r2SCAN+D4 run on orthorhombic Cs2SO4 (remark: without LO-TO splitting) finished: top zone-centre optical mode = 1136 1/cm
B3LYP run on zinc-blende InP (F-43m, no. 216) (remark: without LO-TO splitting) finished: top zone-centre optical mode = 287 1/cm; vs experiment: highest zone-centre phonon = 305 cm⁻¹ (zinc blende, single crystal, 300 K, Raman scattering)